BaFe<sub>4</sub>O<sub>7</sub> (Pmmn) | r²SCAN+U | volume 13.3 Å³ per atom; vs expt.: BaFe4O7 (P63/m): volume 13.27 Å³/atom (diffraction)
K2PtAs2 (Cmcm) | r2SCAN | volume 28.1 Å³ per atom
Na3(BF4)F2 (C2/m) | r2SCAN | calculated least direct gap 6.94 eV
CdO<sub>6</sub>Sb<sub>2</sub> (P-31m) | DD-r²SCANH with spin-orbit coupling | calculated band gap 4.79 eV; vs expt.: optical gap 3.48 eV (at an unstated temperature, from a diffuse-reflectance Tauc plot, on a powder)
Tl2PbHfS4 (P2/m) | r²SCAN+rVV10 | formation energy -1.00 eV per atom
Br<sub>4</sub>ClSb (P-1) | r²SCAN+D4 | density 4.17 g/cm³ | energy above competing phases 14 meV/atom
ordered Ba<sub>0.5</sub>Ca<sub>0.5</sub>Se (R-3m) | r²SCAN+rVV10 | calculated band gap 2.20 eV
Mn4C (Pm-3m) | r2SCAN | volume 12.8 Å³ per atom